Calculated properties

Sr₂PbSiCl₂ (space group C2/c) by HISS -> average volume per atom 31.5 Å^3/atom
In₂O₃ (space group P6₃/mmc) by MACE-MPA-0 (machine-learned potential) -> average volume per atom 14.0 Å^3/atom; vs measured: In2O3 (R-3c): volume = 12.61 Å³/atom (diffraction)
CaPb₂SnTe₄ (space group P4/mmm) by DFT (PBEsol) (remark: without LO-TO splitting) -> highest-frequency Γ mode without LO–TO splitting 152 cm⁻¹
SrAl2P2 (space group P63/mmc) by HSE06 hybrid DFT -> calculated min. direct gap 2.015 eV
AgCuAl2O4 (space group P-6m2), -3.6% biaxial strain in the (0001) plane, other dimensions held by DFT (PBEsol) (remark: without LO-TO splitting) -> highest-frequency Γ mode without LO–TO splitting 868 cm⁻¹
YC (space group Cmcm), on the lattice of YB by r2SCAN+SOC -> minimum optical phonon frequency ω_min at the Γ point (imaginary modes negative) -620.8 cm⁻¹
WMoSSe3 (space group P3m1) by PBEsol+DMFT -> largest persistent d-electron local moment in the paramagnet 0.094 μ_B, maximum instantaneous local moment of a d shell 1.744 μ_B
HfZrCSe (space group R3m) by DFT (PBEsol) -> incompressibility 171 GPa
Cs₂PtI₂Br₂ (space group Pmm2) by TM -> average volume per atom 44.6 Å^3/atom
Nb2WB6 (space group R-3m) by DFT (PBEsol) -> E_form -0.58 eV per atom
wurtzite SiC, +1.5% (112̄0) biaxial strain by HSE06 hybrid DFT -> calculated min. direct gap 5.063 eV; vs measured: unstrained SiC (cubic, F-43m): smallest direct gap = 6.0 eV (300 K)
MgHgO2 (space group R-3m) by DD-RSH-CAM -> calculated min. direct gap 4.743 eV
ZrGe (space group Cm), under an applied pressure of 3 GPa by r2SCAN meta-GGA -> ρ_calc 6.928 g/cc, ⟨dNN⟩ 2.706 Å, average distance from the Zr site to its 4 nearest neighbors 2.771 Å
TaPt (space group Cmcm) by DFT-LDA -> average volume per atom 16.1 Å^3/atom
GaAl2Sb3 (space group P3m1), at 6 GPa by PET-OMAD-S (machine-learned potential) -> average volume per atom 26.3 Å^3/atom
RhP (space group Pnma) by r2SCAN+rVV10 -> D(E) averaged from about 0.2 eV below to about 0.2 eV above EF 0.407 states/eV per atom
RuGe2 (space group C2/m), at 5 GPa by DFT (PBEsol) -> minimum optical phonon frequency ω_min at the Γ point (imaginary modes negative) 127.3 cm⁻¹
Ga₂Al₂PBi₃ (space group P3m1) by DFT (PBEsol) -> minimum optical phonon frequency ω_min at the Γ point (imaginary modes negative) 23.31 cm⁻¹
CaMgIn₂ (space group Fm3̄m) by DFT (PBEsol) -> E_form -0.35 eV per atom
Zr2Si2TeSe (space group P4mm), +2% biaxial strain in the (110) plane, other dimensions held by DFT (PBEsol) -> D(E) averaged from about 0.2 eV below to about 0.2 eV above EF 0.111 states/eV per atom, strain energy per atom 10.10 meV/atom, mean biaxial stress (tension positive) 3.837 GPa
ordered In₀.₂₅Ga₀.₇₅Te₀.₇₅Se₀.₂₅ (space group P3m1), (0001) biaxial strain, ε∥ = +1.5%, ε⊥ = 0 by DFT-LDA -> strain energy per atom 3.764 meV/atom, mean biaxial stress (tension positive) 1.382 GPa
HfZnCuAl (space group F4̄3m) by r2SCAN+SOC -> E_form -0.22 eV per atom
ordered Sc₀.₅In₀.₅N (space group R3m) by rSCAN -> calculated min. direct gap 1.678 eV
LaAgBi2 (space group P4/nmm) by HSE06 hybrid DFT -> E_form -0.73 eV per atom
Cs3Ag3Sb2 (space group R-3m) by DFT (PBEsol) -> ε(0) 13.7
Ga₂AlN₂Sb (space group P3m1) by MACE-MPA-0 (machine-learned potential) -> average volume per atom 16.5 Å^3/atom
Li4Ta3NbO12 (space group Im-3m) by SevenNet-0 (machine-learned potential) -> E_form -2.53 eV per atom
TiZnNi₆ (space group Cmmm) by HISS -> calculated band-gap energy 0.00 eV
SrAgSn (space group Imm2) by r2SCAN meta-GGA -> D(E) averaged from about 0.2 eV below to about 0.2 eV above EF 0.326 states/eV per atom, unscreened plasma energy averaged over polarisation directions 2.799 eV, ρ0λ averaged over transport directions 36.25 10⁻¹⁶ Ω m²
TiPtGe (space group P6₃/mmc) by PET-OMAD-S (machine-learned potential) -> C44 51.75 GPa, Poisson's ratio (Hill) 0.347, polycrystalline longitudinal sound velocity 4.664 km/s, transverse elastic wave velocity in the polycrystal 2.260 km/s, elastic-constant Debye temperature TD 306.4 K
Hf₄PdPt₃Ge₄ (space group P4̄3m) by r2SCAN meta-GGA -> electron effective mass 0.83 m0
Rh₂PdZn₃ (space group P4/mmm), -0.5% (100) biaxial strain by PBEsol+DMFT -> largest persistent d-electron local moment in the paramagnet 0.065 μ_B, maximum instantaneous local moment of a d shell 1.041 μ_B, QP mass enhancement 1.126